Task: estimate the PET-OMat-S (machine-learned potential) result for K4MoPtF12 (space group R-3m) (remark: without LO-TO splitting).
Answer: top optical phonon 593 cm⁻¹

Task: estimate the MACE-MPA-0 (machine-learned potential) result for In5NP2As2 (space group R3m) (remark: without LO-TO splitting).
Answer: top optical phonon 510 cm⁻¹

Task: estimate the rVV10 result for iron(III) bromide (FeBr3) (space group R-3, #148) (remark: without LO-TO splitting).
Answer: top optical phonon 203 cm⁻¹

In the lab, unstrained SrTiO3 (cubic perovskite, Pm-3m) shows a highest zone-centre phonon of 546 cm⁻¹ (earlier experimental reports).
Task: estimate the DFT-LDA result for cubic SrTiO3 (space group Pm-3m) (+1% uniaxial strain along [111]) (remark: without LO-TO splitting).
Answer: top optical phonon 557 cm⁻¹

Task: estimate the GGA-PBE result for B3P2Sb (space group P3m1, #156) (remark: without LO-TO splitting).
Answer: top optical phonon 778 cm⁻¹

Task: estimate the SevenNet-0 (machine-learned potential) result for Mg2HfNbO6 (space group P4/mmm, #123) (remark: without LO-TO splitting).
Answer: top optical phonon 709 cm⁻¹

Task: estimate the GGA-PBE result for B2 W0.5Mo0.5 ((001) in-plane biaxial strain of +1.5%, no out-of-plane cell relaxation) (remark: without LO-TO splitting).
Answer: top optical phonon 171 cm⁻¹

Measurements on Si0.5Ge0.5 (diamond-type random alloy, Fd-3m) find a highest zone-centre phonon of 490 cm⁻¹ (film, 300 K, Raman scattering).
Q: What does PBE+D3 give for ordered Si0.5Ge0.5 (space group R-3m, #166) (remark: without LO-TO splitting)?
A: The top optical phonon is 466 cm⁻¹.